Computed values

Cu6Au3BeZn5 (space group #44), slab: large
functional: r2SCAN
remark: +4.28 eV on another face
ΔE(C*) − ΔE(CO*) computed with r2SCAN: 3.64 eV

V3(BO3)2 (space group #163)
functional: HSE06
calculated smallest valence-to-conduction band separation at the same k-point: 3.59 eV
density: 4.22 g/cc
energy relative to competing phases: 35 meV per atom

LiRhSi2O6 (space group #15), (22-1) surface plane
functional: r2SCAN
remark: perhaps lowered by a distortion
surface energy γ: 1.51 J/m^2

LiCr4N5 (space group #12)
functional: r2SCAN
volume: 8.6 Å3/atom

Mg3Co2Mn2O8 (space group #12)
functional: r2SCAN+U
magnetization M: 0.00 Bohr magnetons per atom

FrRb11(OCN)11(SeCN) (space group #1)
functional: r2SCANh
ΔE_f: -1.00 eV atom⁻¹

W2Be17 (space group #166)
functional: r2SCAN+rVV10
density: 5.39 g/cc
energy relative to competing phases: 27 meV per atom
cohesion energy: 4.46 eV atom⁻¹
D(E_F): 0.27 per eV per atom

LiCa3AlAs2S2 (space group #160)
functional: HSE06
calculated energy band gap: 1.13 eV

eta-aluminum fluoride
functional: r2SCAN
volume: 14.0 Å3/atom
lab value: AlF3 (R-3c): volume = 10.92 Å³/atom (diffraction)

ScZnPO (space group #166)
functional: HSE06
calculated energy band gap: 1.43 eV

Ta24Os5Ir3 (space group Im-3)
functional: PBEsol
ΔE_f: -0.38 eV atom⁻¹

(CO2)(TeF6) (space group P-1), (011) surface
functional: r2SCAN+rVV10
surface energy γ: 0.12 J/m^2